First-principles data

* TaMo2ReS8 [Pmm2], -0.5% biaxial strain in the (010) plane: rev-vdW-DF2 cell volume per atom 18 Å³ per atom
* Au2In [P63/mmc]: r2SCAN meta-GGA cell volume per atom 19 Å³ per atom
* Ga3NO3 [R-3m]: CHGNet 0.3.0 (machine-learned potential) cell volume per atom 11 Å³ per atom
* C40 VSi2, -0.8% uniaxial deformation along [11-20]: GGA-PBEsol cell volume per atom 12 Å³ per atom; vs expt.: unstrained VSi2 (P6422): volume = 12.82 Å³/atom (diffraction)
* HfNbCN [R3m]: GGA-PBE cell volume per atom 12 Å³ per atom
* AgCuIn4 [I422]: SevenNet-l3i5 (machine-learned potential) cell volume per atom 22 Å³ per atom
* BaCaZr2O6 [P4/mmm]: GGA-PBEsol cell volume per atom 14 Å³ per atom
* 1T-PtSe2 [P-3m1]: DFT-LDA cell volume per atom 19 Å³ per atom; vs expt.: volume = 20.18 Å³/atom (diffraction)
* LaCo2As2 [I4/mmm], biaxially strained by -1.5% in the (001) plane: SevenNet-0 (machine-learned potential) cell volume per atom 17 Å³ per atom; vs expt.: unstrained LaCo2As2 (I4/mmm): volume = 17.21 Å³/atom (298 K, diffraction)
* WMo3S6Se2 [Cm], at 3 GPa: PET-OMat-S+D3(BJ) (machine-learned potential) cell volume per atom 17 Å³ per atom
* Fe5Ni3 [C2], -4.5% uniaxial deformation along [010]: PET-OMat-S (machine-learned potential) cell volume per atom 11 Å³ per atom
* α-Nb2C [Pnma], biaxially strained by +2.25% in the (001) plane: PET-OMAD-S (machine-learned potential) cell volume per atom 14 Å³ per atom
* Ta [Im-3m]: r2SCAN meta-GGA cell volume per atom 18 Å³ per atom; vs expt.: volume = 18.06 Å³/atom (diffraction)
* Ga2AlAs2Sb [P3m1], +0.5% uniaxial strain along [11-20]: PET-OMat-S (machine-learned potential) cell volume per atom 26 Å³ per atom
* AuAg2CuIn12 [Pmm2], at a pressure of 1 GPa: GGA-PBEsol cell volume per atom 23 Å³ per atom
* IrNi3GeSi3 [Pm]: MACE-MPA-0 (machine-learned potential) cell volume per atom 13 Å³ per atom
* RbBr [Pm-3m], biaxially strained by -1% in the (001) plane: PBEsol+D3(BJ) cell volume per atom 31 Å³ per atom; vs expt.: unstrained RbBr (Fm-3m): volume = 40.65 Å³/atom (diffraction)
* Hf2Zr2TiN5 [Immm], -2% biaxial strain in the (010) plane: r2SCAN meta-GGA cell volume per atom 11 Å³ per atom
* Nb5Te4 [I4/m]: GGA-PBEsol cell volume per atom 21 Å³ per atom; vs expt.: volume = 21.63 Å³/atom (diffraction)
* CoRhBO4 [Pnma]: PBE+U cell volume per atom 10 Å³ per atom
* NdGaO3 [Pm-3m]: SevenNet-0 (machine-learned potential) cell volume per atom 12 Å³ per atom; vs expt.: NdGaO3 (Pnma): volume = 11.44 Å³/atom (diffraction)
* Pt: MS2 cell volume per atom 15 Å³ per atom; vs expt.: volume = 15.08 Å³/atom (diffraction)
* VWO5 [I4mm]: GGA-PBEsol cell volume per atom 16 Å³ per atom
* LaLi2Al3 [P6/mmm]: GGA-PBEsol cell volume per atom 19 Å³ per atom